Formula; Space group; System; Functional; Remark; Result; observed
Ag₂GeTeO₆; R3; on the lattice of Ag2SiTeO6; r2SCAN; -; lowest zone-centre optic mode frequency (negative when imaginary) 80.63 cm⁻¹; -
spinel CdAl2O4; Fd-3m; +4.5% shear strain between [110] and [001]; PBEsol; -; "E_strain 6.673 meV atom⁻¹; shear stress 4.531 GPa"; -
Cr2FeAl; Pmmm; -; BLYP; doubtful: the run may have ended in a false, metastable or unconverged electronic or spin state; cell volume per atom 12 Å³/atom; -
NiMo; P4/mmm; -; LDA; -; Debye temperature from elastic constants 451.1 K; -
ordered InSbS₁.₅Se₁.₅; R3m; on the lattice of Bi2Sb2S3Se3; r²SCAN+D3(BJ); -; calculated band gap 1.0 eV; -
PtSn₂S₂Se₄; P3m1; -; rVV10; -; "Voigt–Reuss–Hill shear modulus 20.43 GPa; Young's modulus (Voigt–Reuss–Hill average) 52.67 GPa; c11 118.3 GPa; c12 38.89 GPa; c13 24.94 GPa; c33 34.80 GPa"; -
Zr₂HfGeO₈; Cmm2; on the lattice of HfTi2GeO8; LC-ωPBE; -; calculated band gap 10.2 eV; -
wurtzite-derived β-GaCuO₂; -; -; MACE-MPA-0 (machine-learned potential); without LO-TO splitting; ω_max(Γ) 647 cm⁻¹; GaCuO2 (rhombohedral delafossite, R-3m): highest zone-centre phonon = 729 cm⁻¹ (Raman spectroscopy)
BI₃; P6₃/m; at 2 GPa; HSE06+BSE; -; binding energy E_bind of the lowest momentum-direct exciton 1.171 eV; -
B2 FeSi; -; +1% biaxial strain in the (001) plane; LDA; -; cell volume per atom 10 Å³/atom; -
ordered Al₀.₂₅Ga₀.₇₅P₀.₅Sb₀.₅; C2; -3% biaxial strain in the (100) plane, other dimensions held; SCAN+rVV10; -; calculated band gap 1.2 eV; -
CdThNAs; R3̄m; -; PBEsol; doubtful; ε_s 27; -